Computed values

O5 Se1 Ti6 [P-62m, hexagonal], +2% biaxial strain parallel to (10-10)
functional: N12
elastic strain energy: 10.64 meV atom⁻¹
⟨σ∥⟩ (tension positive): 8.435 GPa

GaB2NP2 [P3m1]
functional: PET-MAD-S 1.6 (machine-learned potential)
remark: without LO-TO splitting
ω_max(Γ): 906 cm^-1

Mg2WCu3 [P4/mmm], on the lattice of Mg2WRh3
functional: r2SCAN meta-GGA
c-axis resistivity scaling figure of merit (ρ0λ): 17.98 10⁻¹⁶ Ω m²

titanium molybdenum silicide (TiMoSi2) [Immm, orthorhombic]
functional: rev-vdW-DF2
volume per atom: 14.5 Å³ per atom

LaLiSTe [R-3m]
functional: HSE06 hybrid DFT
remark: without LO-TO splitting
ω_max(Γ): 313 cm^-1

indium gallium arsenide (In2Ga5As7) [R3m, rhombohedral]
functional: AM05
remark: doubtful: it includes the strain energy of another functional's geometry
E_f: -0.27 eV per atom

BaSrPb2O6 [I-42m]
functional: DFT (PBEsol)
max. Γ phonon freq. (computed cell): 607.8 cm^-1

Hf2 N2 Se1 [Immm, orthorhombic]
functional: HSE06 hybrid DFT
mass density: 8.923 g/cm^3
mean nearest-neighbour distance: 2.243 Å
unit-cell parameter a: 3.559 Å
b: 4.095 Å
c-axis length: 11.85 Å
mean Se-site bond distance (CN = 4): 2.759 Å

Ba2 O1 Rb1 Sb1 [P4/mmm, tetragonal]
functional: HSE06 hybrid DFT
calculated E_gap: 0.70 eV

ordered Ge0.3Si0.7 [R3m, rhombohedral], under biaxial strain of +1.5% in the (0001) plane, other dimensions fixed
functional: r2SCAN meta-GGA
remark: without LO-TO splitting
ω_max(Γ): 491 cm^-1
experimental value: Ge0.3Si0.7 (alloy, Fd-3m): highest zone-centre phonon 499 cm⁻¹ (film, Raman)

YScTe [P4/nmm]
functional: r2SCAN meta-GGA
remark: doubtful: the average over energy may be far from the value at the Fermi level itself, and can even change the other way
electronic DOS in a window of about ±0.2 eV centered on the Fermi energy: 0.875 states/eV per atom

Ga1 Sb1 Se2 Te1 [Cm, monoclinic]
functional: rev-vdW-DF2
electronic DOS in a window of about ±0.2 eV centered on the Fermi energy: 0.089 states/eV per atom

ordered Ga0.2Al0.8As0.4Sb0.6 [I-4m2, tetragonal]
functional: r2SCAN meta-GGA
volume per atom: 26.8 Å³ per atom

Zr3Co2In3 [P-62m]
functional: DFT (PBEsol)
E_f: -0.41 eV per atom

C1 N3 Ta1 Ti3 [P4mm, tetragonal]
functional: DFT-LDA
remark: doubtful: it includes the strain energy of another functional's geometry
E_f: -1.70 eV per atom

rhenium aluminum germanide (Re6AlGe) [Pm-3, cubic]
functional: DFT (PBEsol)
min. optical phonon freq. at Γ (imag. as negative): 37.18 cm^-1

Ga2O3 [R3m]
functional: SCAN+rVV10
volume per atom: 10.2 Å³ per atom
experimental value: Ga2O3 (C2/m): volume 10.44 Å³/atom (273 K, diffraction)

SnPb3Ge2Si2 [C2]
functional: HISS
calculated E_gap: 0.00 eV

Ag1 Br4 Cl4 Cu3 [C2/m, monoclinic]
functional: OFR2
remark: doubtful: it includes the strain energy of another functional's geometry
E_f: -0.54 eV per atom

ordered ZnS0.5Se0.5 [I-42d, tetragonal]
functional: r2SCAN+rVV10
volume per atom: 20.8 Å³ per atom

intermetallic TiWPtAl3 [Amm2, orthorhombic]
functional: OFR2
volume per atom: 14.9 Å³ per atom

GaAl5N5As [R3]
functional: DFT (PBEsol)
remark: without LO-TO splitting
ω_max(Γ): 696 cm^-1

barium radium selenide (BaRaSe2) [P4/mmm, tetragonal], superlattice, 1/1 stacking
functional: HSE06 hybrid DFT
calculated E_gap: 2.91 eV

F5 N2 P1 [P1, triclinic]
functional: PET-MAD-S 1.6+D3(BJ) (machine-learned potential)
volume per atom: 15.3 Å³ per atom